{"formula": "CGeSi₂", "sg": "Pmn2₁, no. 31", "xc": "PET-OMat-S (machine-learned potential)", "volume [Å^3/atom]": 15.1}
{"formula": "ordered SrTe₀.₆S₀.₂Se₀.₂", "sg": "Cm, no. 8", "xc": "SevenNet-0 (machine-learned potential)", "ΔE_f [eV/atom]": -1.88}
{"formula": "hexagonal O₃TiZn", "xc": "vdW-DF3-opt2", "volume [Å^3/atom]": 10.4}
{"formula": "BaO₆P₂", "sg": "P-31m, no. 162", "case": "fixed RaP₂O₆ cell", "xc": "PBEsol", "remark": "without LO-TO splitting", "top zone-centre optical mode [cm^-1]": 886}
{"formula": "AlCo₃Nb₂", "sg": "Cmmm, no. 65", "xc": "PET-OMat-S (machine-learned potential)", "lowest optical-branch frequency at the BZ center (negative for an imaginary mode) [cm^-1]": 73.04}
{"formula": "GeLi₂Se₄Th", "sg": "P2/m, no. 10", "xc": "PBEsol", "ΔE_f [eV/atom]": -1.16}
{"formula": "alpha-quartz SiO2", "sg": "P3221", "xc": "HSE06", "calculated min. direct gap [eV]": 8.109, "experiment": "SiO2 (P42/mnm): optical gap = 8.75 eV (single crystal, 290 K, optical absorption threshold)"}
{"formula": "CrH₆Mg", "sg": "R-3, no. 148", "xc": "PBEsol+DMFT", "maximum long-time d-shell magnetic moment in the paramagnetic phase [μ_B]": 2.246, "largest equal-time local magnetic moment of any d shell [μ_B]": 2.739}
{"formula": "Mo₂Si₄TaTi", "sg": "Pmm2, no. 25", "case": "uniaxially strained by +3% along [010]", "xc": "LAK", "density of electronic states g(E) within roughly 0.2 eV on either side of the Fermi level [states/eV per atom]": 0.406}
{"formula": "AgAs₂In₃Te₂", "sg": "P-4m2, no. 115", "xc": "PBEsol", "remark": "without LO-TO splitting", "top zone-centre optical mode [cm^-1]": 207}
{"formula": "Fe₃NiZr₈", "sg": "P422, no. 89", "xc": "EAM (force field)", "remark": "doubtful: it relaxed to a cell whose proportions differ from the given one's by over 8%", "Debye temperature from elastic constants [K]": 291.4}
{"formula": "Pt₃V₂Zn", "sg": "P4/mmm, no. 123", "xc": "r2SCAN", "volume [Å^3/atom]": 14.1}
{"formula": "GeLaSeY", "sg": "R3m, no. 160", "xc": "HSE06", "calculated E_g [eV]": 0.00}
{"formula": "Cs6Au2IBr3", "sg": "C2", "xc": "r2SCAN", "lowest optical-branch frequency at the BZ center (negative for an imaginary mode) [cm^-1]": 28.51, "ε_∞ (isotropic average)": 2.813, "static refractive index n(0) averaged over directions": 1.677}
{"formula": "Al₂Mg₂O₅", "sg": "Ima2, no. 46", "xc": "MS1", "volume [Å^3/atom]": 9.7}
{"formula": "Ni2AuAl", "sg": "P4/mmm", "xc": "PBEsol", "room-temperature resistivity [μΩ·cm]": 21.0}
{"formula": "MoSnS4", "sg": "I-4", "xc": "PBEsol", "remark": "doubtful: the cell is unstable against strain in DFT", "elastic tensor component C11 [GPa]": 16.21, "elastic tensor component C12 [GPa]": 8.10, "elastic tensor component C13 [GPa]": 11.69, "elastic tensor component C33 [GPa]": 26.98, "elastic tensor component C44 [GPa]": -22.11}
{"formula": "HfPtReSe₆", "sg": "P3m1, no. 156", "case": "fixed HfZrPtSe₆ cell", "xc": "rVV10", "density of electronic states g(E) within roughly 0.2 eV on either side of the Fermi level [states/eV per atom]": 0.408, "degree of spin polarisation around E_F [%]": 37.69, "maximum spin magnetic moment on a single atom [μ_B]": 0.911}
{"formula": "LaLiOS", "sg": "P4/nmm, no. 129", "xc": "HSE06", "calculated E_g [eV]": 4.20}
{"formula": "AsCd₂HgI₃", "sg": "Pm, no. 6", "xc": "r2SCAN+D3(BJ)", "hole effective mass m_h* harmonically averaged over directions [m₀]": 0.672}
{"formula": "ordered Rb₂Se₀.₅Te₀.₅", "sg": "P4/mmm, no. 123", "xc": "PET-MAD-S 1.6 (machine-learned potential)", "B_0 [GPa]": 14}
{"formula": "CdBeSeTe", "sg": "Pmm2", "xc": "PET-OMAD-S (machine-learned potential)", "volume [Å^3/atom]": 24.8}
{"formula": "B₂CdO₆Pb", "sg": "R-3, no. 148", "xc": "HSE06", "calculated min. direct gap [eV]": 3.544, "hole effective mass m_h* harmonically averaged over directions [m₀]": 1.442, "Voigt–Reuss–Hill shear modulus [GPa]": 53.00, "isotropic Young's modulus in the Voigt–Reuss–Hill (VRH) scheme [GPa]": 140.4, "elastic tensor component C11 [GPa]": 258.3, "elastic tensor component C12 [GPa]": 116.8}
{"formula": "MgO₄Rb₂Si", "sg": "I-42m, no. 121", "xc": "DD-RSH-CAM", "calculated E_g [eV]": 7.81}